Computed values

- europium(III) tungstate in C2/c: HSE06+D3 (remark: D3 may have made this false) low-frequency dielectric constant 10.9
- elpasolite caesium sodium bismuth chloride: rVV10 V/N 31.8 Å³/atom [measured: volume 31.87 Å³/atom (298 K, diffraction)]
- Ba3MgTa2O9 in P-3m1, on the r2SCAN structure: HISS computed band gap E_g 5.64 eV
- cubic nickel disulphide: r2SCAN0 incompressibility 92 GPa [measured: bulk modulus 109 GPa (vaesite, linear P-V fit to 4 GPa, static compression)]
- Ir3La in R-3m: r2SCANh V/N 18.4 Å³/atom
- rock-salt potassium bromide in Fm-3m: MS2 c33 37.6 GPa, c44 5.3 GPa, c66 5.3 GPa [measured: C44 5.1 GPa (cubic, single crystal, 298 K)]
- scheelite lithium gadolinium tetrafluoride: PBE+D3 computed E_g^dir 4.76 eV
- Ba4B11O20F in Cmc21: vdW-DF2 unit-cell parameter a 19.157 Å, b-axis length 10.923 Å, lattice parameter c 8.787 Å [measured: a = 18.811, b = 10.715, c = 8.603 Å (296 K, diffraction, on the paper's own axes)]